Computed values

rhombohedral PtNi4 [R-3m], under biaxial strain of -1% in the (0001) plane; rVV10; total magnetic moment per atom 0.59 Bohr magnetons per atom
hexagonal LaYV8B2 [P6/mmm]; PBE; total magnetic moment per atom 0.00 Bohr magnetons per atom
tetragonal Mn2FeNi [P4/mmm], under uniaxial strain of -2.25% in the [110] direction; WC; total magnetic moment per atom 1.86 Bohr magnetons per atom
CrGaS2I2, free-standing 2D crystal; PBEsol+U; total magnetic moment per atom 0.50 Bohr magnetons per atom
orthorhombic CrNbO4 [Cmmm]; WC; total magnetic moment per atom 0.50 Bohr magnetons per atom
PbSbVO5 [P-1]; r2SCAN; total magnetic moment per atom 0.00 Bohr magnetons per atom
spinel CdFe2O4 [Fd-3m]; LAK (remark: not the ground state); total magnetic moment per atom 1.43 Bohr magnetons per atom
trigonal KFeMo2O8 [P-3m1]; r2SCAN; total magnetic moment per atom 0.42 Bohr magnetons per atom
trigonal CuGaO2 [P3m1], under 4 GPa; PBE+D3; total magnetic moment per atom 0.01 Bohr magnetons per atom
cubic ScHfFe4 [F-43m], under biaxial strain of +1.5% in the (110) plane; PBEsol; total magnetic moment per atom 0.97 Bohr magnetons per atom
Ti2Rh3Co3 [P-4m2], +1.5% biaxial strain in the (001) plane, other dimensions held; PBE; total magnetic moment per atom 0.34 Bohr magnetons per atom
hexagonal MnAs [P63/mmc], wurtzite input cell; PBEsol (remark: not the ground state); total magnetic moment per atom 1.61 Bohr magnetons per atom [observed: saturation moment per atom = 1.7 μB (NiAs type, 0 K)]
hexagonal CoCd [P-6m2], using the CoZn cell parameters; PBEsol; total magnetic moment per atom 0.51 Bohr magnetons per atom
tetragonal CdMnTe2 [P4/mmm]; r2SCAN (remark: not the ground state); total magnetic moment per atom 1.22 Bohr magnetons per atom
Ru7Co [Im-3m]; PBEsol; total magnetic moment per atom 0.40 Bohr magnetons per atom
FeMnB2 [Amm2]; PW91; total magnetic moment per atom 0.80 Bohr magnetons per atom [observed: FeMnB2 (alloy, Pnma): saturation moment per atom = 0.6816 μB (magnetometry)]